Computed values

formula & space group & case & method & remark & result & experiment \\
\hline
BaAs2 & Pc & (010) surface & r2SCAN+rVV10 & - & ionization potential 4.25 eV & - \\
olivine-type Ca$_2$GeO$_4$ & - & - & r2SCANh & - & electronic permittivity 2.89; lowest optical vibration at Γ 70 cm⁻¹; highest vibration at Γ, with the longitudinal shift 825 cm⁻¹ & - \\
ZnCr$_2$O$_4$ & Fd$\bar{3}$m & gap: G0W0, wavelength: 193, period: 100, width: 30, height: 150 & Meep, on r2SCAN with the gap of VASP's G0W0@r2SCAN & - & wire-grid extinction ratio at 193 nm 18.8 dB; wire-grid transmittance at 193 nm 20 % & - \\
Ti$_4$MoN$_4$ & I4/m & - & DFT-r2SCAN & - & ratio of the second-greatest to the greatest of the three principal plasma energies 1; share of sunlight that a flat surface absorbs 38 %; transmittance of daylight through a film 10 nm thick 19 %; plasmonic quality −ε1/ε2 at 633 nm 0.01; reflectance at 633 nm 62 %; contrast of the reflectance between polarisations at 633 nm 6 points & - \\
Al6C3N2 & R-3m & - & r2SCAN+rVV10 & - & shear modulus 126 GPa; Young's modulus 308 GPa & - \\
La$_4$GeTe$_3$ & Cmmm & - & DFT-r2SCAN & - & magnetic moment 0.00 μB/atom & - \\
SrLaO$_2$Br & Cmcm & - & Boltzmann equation in r2SCAN & - & share of the lattice thermal conductivity that is tunnelling between modes at 300 K by the Boltzmann equation in r2SCAN 9.95 %; ratio of the best direction's lattice thermal conductivity to the worst's at 300 K by the Boltzmann equation in r2SCAN 5.70; lattice thermal conductivity in its worst direction at 300 K by the Boltzmann equation in r2SCAN 0.48 W/(m K); mean width of the phonons, as a share of their frequency, at 300 K by the Boltzmann equation in r2SCAN 7.19 %; mean lattice thermal conductivity at 300 K by the Boltzmann equation in r2SCAN 1.76 W/(m K) & - \\
CoTi2Se4 & C2/m & - & DFT-r2SCAN & - & magnetic moment 0.00 μB/atom & - \\
L10 PdPt & P4/mmm & - & G0W0@r2SCAN & - & lifetime of electrons at 2 eV by G0W0 5.7 fs; inelastic mean free path of electrons at 2 eV by G0W0 7.5 nm; inelastic mean free path of electrons at 5 eV by G0W0 3.06 nm; lifetime of holes at 2 eV by G0W0 2.0 fs; inelastic mean free path of holes at 2 eV by G0W0 1.1 nm & - \\
Na2Sr3Pt & Cmmm & - & DFT-r2SCAN & - & magnetic moment 0.00 μB/atom & - \\
Mg$_2$Ga$_2$Se$_5$ & P$\bar{3}$m1 & - & rev-vdW-DF2 & - & computed least direct gap 0.32 eV & - \\
Mn3Pd20P6 & Fm-3m & - & DFT-r2SCAN & - & formation energy -0.52 eV/atom & - \\
zincblende Ge$_{0.5}$Si$_{0.5}$ & F$\bar{4}$3m & - & r2SCAN+rVV10 & - & formation energy 0.01 eV/atom & - \\
Au & - & - & Meep, on r2SCAN & - & contrast of the mask's dense lines 99.4 %; mask's difference in best focus between two pitches 6.4 nm & - \\
MgB & R-3m & - & isotropic Eliashberg theory in r2SCAN & - & superconducting temperature by isotropic Eliashberg theory 1.0 K & - \\
Zn2SiTe4 & I-4 & - & DFT-r2SCAN & - & density 5.33 g/cm³; energy above competing phases 24 meV/atom; cohesive energy 2.73 eV/atom & - \\
TlAgSe & Pnma & - & DFT-HSE06 & - & computed band gap 1.07 eV & - \\
La$_4$IrSe$_3$ & R$\bar{3}$m & - & r2SCAN+rVV10, from the optical spectrum & - & plasma energy of the free electrons 3.41 eV & - \\
MgFeO$_4$ & Cmcm & - & DFT-r2SCAN & - & largest atomic moment 1.20 μB; magnetisation 0.00 T; lead of parallel spins over the best other order -15 meV per magnetic atom & - \\
CoRu3 & P63/mmc & (0001) surface & DFT-r2SCAN & - & surface energy 2.58 J/m2 & - \\
TiGeSi & C2/c & - & r2SCAN with the coupling to phonons & - & Sommerfeld coefficient γ in r2SCAN, with any correction for spin-orbit coupling 3.39 mJ/(mol K²) & - \\
SrSnS$_3$ & Pnma & - & r2SCAN+rVV10 & - & lattice thermal conductivity along a at 300 K by the Boltzmann equation in r2SCAN 1.81 W/(m K); lattice thermal conductivity along b at 300 K by the Boltzmann equation in r2SCAN 4.08 W/(m K); lattice thermal conductivity along c at 300 K by the Boltzmann equation in r2SCAN 1.99 W/(m K); free path beyond which half of the heat is carried at 300 K by the Boltzmann equation in r2SCAN 23.4 nm; mean lattice thermal conductivity with one isotope of each element at 300 K by the Boltzmann equation in r2SCAN 2.65 W/(m K); share of the heat-carrying phonons' scattering that is by four-phonon collisions at 300 K by the Boltzmann equation in r2SCAN 5.0 % & - \\
PbHg$_2$O$_4$ & C2/m & temperature: 300 & Boltzmann equation in the hybrid HSE06 & - & mean lattice thermal conductivity at 300 K by the Boltzmann equation in HSE06 5.51 W/(m K); lattice thermal conductivity in its worst direction at 300 K by the Boltzmann equation in HSE06 3.01 W/(m K); ratio of the best direction's lattice thermal conductivity to the worst's at 300 K by the Boltzmann equation in HSE06 2.86; mean width of the phonons, as a share of their frequency, at 300 K by the Boltzmann equation in HSE06 2.40 %; share of the lattice thermal conductivity that is tunnelling between modes at 300 K by the Boltzmann equation in HSE06 2.59 % & - \\
KCuScTe$_3$ & Cmcm & (130) face & DFT-r2SCAN & - & work function 4.78 eV & - \\
Ag2GaBSe4 & I-4 & - & DFT-HSE06 & without LO-TO splitting & highest zone-center phonon 562 cm-1 & - \\
KNiGaF$_6$ & P312 & - & DFT-HSE06 & without scattering by spins & lattice thermal conductivity along a at 300 K by the Boltzmann equation in HSE06 3.97 W/(m K); lattice thermal conductivity along b at 300 K by the Boltzmann equation in HSE06 3.97 W/(m K); lattice thermal conductivity along c at 300 K by the Boltzmann equation in HSE06 1.08 W/(m K); mean lattice thermal conductivity with one isotope of each element at 300 K by the Boltzmann equation in HSE06 3.02 W/(m K); lattice thermal conductivity in its best direction at 300 K by the Boltzmann equation in HSE06 3.97 W/(m K) & - \\
rhombohedral BiAlO$_3$ & - & - & derived from AMSET without the carriers' screening of phonons (r2SCAN's bands fitted to HSE06's, with spin-orbit coupling), and from the phonons' Boltzmann equation (r2SCAN) & - & peak figure of merit with holes at 600 K for the lattice scaled from 300 K 0.115 & - \\
Ca$_2$PtO$_4$ & Cmmm & - & DFT-HSE06 & - & volume 14.4 Å³/atom & - \\
Y$_3$Zr$_2$Sb$_3$ & P6$_3$/mcm & - & r2SCAN+rVV10 & - & density 6.76 g/cm³; energy above competing phases 31 meV/atom; cohesive energy 5.22 eV/atom; states at Fermi level 0.52 per eV per atom & - \\
Ni3In & Pm-3m & - & DFT-r2SCAN & - & formation energy -0.04 eV/atom & Ni3In (P63/mmc): formation enthalpy -46.93 kJ/mol, or -0.1216 eV/atom (298.15 K, experimental value quoted from Schmid) \\
ordered Zr$_{0.8}$Ti$_{0.2}$N & I4/m & - & DFT-r2SCAN & - & density 6.91 g/cm³; energy above competing phases 49 meV/atom; cohesive energy 7.04 eV/atom; states at Fermi level 0.37 per eV per atom & - \\
Ho$_6$HgS$_4$ & Cmcm & - & r2SCAN+rVV10 & - & volume 22.4 Å³/atom & - \\